DFT results

Q: What does r2SCAN give for the KZnP (0001) surface (P6₃/mmc, #194) (remark: may be polar)?
A: The surface energy σ is 0.9 J m-2.

In experiments on CoSbS (Pbca), the volume is 16.90 Å³/atom (diffraction).
Q: What does r2SCAN+rVV10 give for CoSbS (Pbca, #61)?
A: The atomic volume is 17 A^3/atom.